Simulation summary

At the OFR2 level, 2H-AgGaO₂ shows a volume of 11.9 Å³ per atom. As measured, AgGaO2 (Pna21) has a volume of 13.59 Å³/atom (293 K, diffraction).